DFT results

Formula & Symmetry & Method & Result & observed \\
\hline
monoclinic Rb3FeS3 & P21/c & r²SCAN+rVV10 & net magnetic moment μ 0.0 μB/atom & - \\
Mg3MnAu4 & P4/mmm & r²SCAN & unscreened free-electron (Drude) plasma energy 7.54 eV; smallest principal value of unscreened ħω_p 7.37 eV; Q_LSP (−ε′/ε″) at 633 nm 1.7; solar energy absorption of an opaque layer 18 %; VLT (10 nm film) 28 %; bandwidth of hyperbolic dispersion 0.00 eV & - \\
monoclinic Na3CoPd3O8 & C2/m & HSE & theoretical band gap 1.6 eV & - \\
orthorhombic La4SnSe2S & Imma & r²SCAN+rVV10 & shortest La–S bond length 3.03 Å; shortest La–Se bond length 3.05 Å; shortest La–Sn bond length 3.12 Å & - \\
tetragonal KCu4Se3 & P4/mmm & r²SCAN & theoretical band gap 0.0 eV & band gap = 0 eV (metallic, no gap) \\
KCuAm2S4 & Cmcm & r²SCAN & average partial charge on potassium by Bader partitioning 0.83 e; average partial charge on copper by Bader partitioning 0.50 e; average partial charge on americium by Bader partitioning 1.68 e; average partial charge on sulfur by Bader partitioning -1.17 e & - \\
monoclinic Ce2NpN2Se2 & C2/m & r²SCAN & average partial charge on cerium by Bader partitioning 1.88 e; average partial charge on neptunium by Bader partitioning 1.91 e; average partial charge on nitrogen by Bader partitioning -1.57 e; average partial charge on selenium by Bader partitioning -1.27 e & - \\
trigonal SrMn2Cl6 & P-31m & r²SCAN+U+rVV10 shifted to the HSE06 gap & threshold energy for direct absorption of 1 per micrometer 5.65 eV; theoretical absorption edge offset above E_g 0.41 eV; threshold energy for direct absorption of 10 per micrometer 6.52 eV; direct absorption coefficient at 589 nm 0.00 per μm; photovoltaic efficiency limit of a 0.5 μm film from direct optical transitions 0.0 % & - \\
LaCo3SiB & P6/mmm & r²SCAN & resistivity × MFP, worst axis 31.4 ×10⁻¹⁶ Ω m² & - \\
monoclinic Sb(SO4)(OH)·H2O & P21/c & r²SCAN+rVV10 & hull distance 0.0 meV per atom; crystal binding energy relative to isolated atoms 4.04 eV/atom; D_calc 3.62 g/cc; formation energy with SOC -1.314 eV/atom & - \\
hexagonal Ni3Cu3Zn2B & P-62m & r²SCAN & boron 2p occupation number per atom 2.8; occupied B 2p band center relative to the Fermi level -4.74 eV & - \\
monoclinic MgMnGe2O6 & P21/c & r²SCAN+U & largest local spin moment inside an integration sphere 4.18 μB; E(best non-AM order) − E(best AM order) -0.8 meV per magnetic atom & - \\